Simulation summary

We ran vdW-DF on fcc Co and found that its C12 is 150.9 GPa, its C44 is 120.5 GPa and its max. atomic spin moment ms is 1.666 μB. Experimentally, it has a C12 of 160 GPa (298 K) and a C44 of 92 GPa (298 K). Experimentally, Co (cubic close-packed (fcc), nanocrystalline, Fm-3m) has an ordered moment of 1.8 μB (film, 21.6 nm, for Co, 300 K, SQUID magnetometry).